| Crystal | Symmetry | System | measured | Method | Remark | Result |
|---|---|---|---|---|---|---|
| KScZr$_2$O$_6$ | Amm2 | - | - | DFT-HSE06 | - | theoretical E$_g$ (direct) 5.539 eV |
| ordered Al$_{0.25}$In$_{0.75}$As | P$\bar{4}$3m | +4.5% shear strain between [110] and [001] | - | GW (G0W0@PBE) | doubtful: the step to a band edge, which was taken from another method's bands, may not hold here | theoretical bandgap energy 0.00 eV |
| Hg3SSeTe | P3m1 | - | - | PET-OMat-S (machine-learned potential) | - | bulk modulus K 39 GPa |
| Ga$_6$P$_4$SbAs | Cm | - | - | DFT-PBEsol | - | effective mass of electrons 0.09 m0 |
| Na$_2$NbAsO$_6$ | R32 | - | - | revPBE | - | theoretical E$_g$ (direct) 2.226 eV |
| hcp W | - | - | - | DFT-PBEsol | doubtful: the cell is unstable against strain in DFT | single-crystal elastic constant C11 139.9 GPa; single-crystal elastic constant C12 664.6 GPa; single-crystal elastic constant C13 158.8 GPa; single-crystal elastic constant C33 467.0 GPa; single-crystal elastic constant C44 -40.96 GPa |
| K2TaVO6 | P4/mmm | - | - | PET-MAD-S 1.6 (machine-learned potential) | - | cell volume per atom 11.9 Å3/atom |
| Sn$_2$SiGeTe$_8$ | Pmmm | - | - | DFT-PBEsol | - | cell volume per atom 31.8 Å3/atom |
| Co$_2$Pd | Immm | +3% biaxial strain in the (001) plane | - | DFT-PBE | - | magnetic moment 1.29 Bohr magnetons per atom |
| ZrSi$_2$O$_6$ | C222 | at 3 GPa | - | rigid-ion Morse (force field) | - | cell volume per atom 17.2 Å3/atom |
| AlZnInO$_4$ | R3m | on the lattice of ScZnInO4 | - | DFT-PBE | - | effective mass of electrons 0.20 m0 |
| hexagonal close-packed Ru | - | at 2 GPa | - | WC | - | frequency of the lowest Γ-point optical mode (negative values denote imaginary frequencies) 198.2 1/cm |
| MgCdSn$_2$O$_6$ | Cm | -2% uniaxial strain along [100] | - | DFT-PBE | doubtful | hole effective mass (harmonic mean over directions) 5.172 m0 |
| Nb$_3$Co$_3$SnGeSi$_2$ | Pm | +2% uniaxial strain along [100], other dimensions held | - | DFT-r2SCAN | - | theoretical bandgap energy 0.00 eV |
| 1T-IrTe$_2$ | - | +3% biaxial strain in the (0001) plane, other dimensions held | - | PBE+D3(BJ) | - | mean nearest-neighbour (NN) spacing 2.687 Å; minimum distance from Te to its nearest neighbors 2.687 Å; maximum distance from Te to its first-shell neighbors 2.687 Å |
| L12 Pt$_3$In | Pm$\bar{3}$m | +0.8% biaxial strain in the (111) plane | unstrained Pt3In (Pm-3m): volume = 15.86 Å³/atom (diffraction) | SevenNet-l3i5 (machine-learned potential) | - | cell volume per atom 16.8 Å3/atom |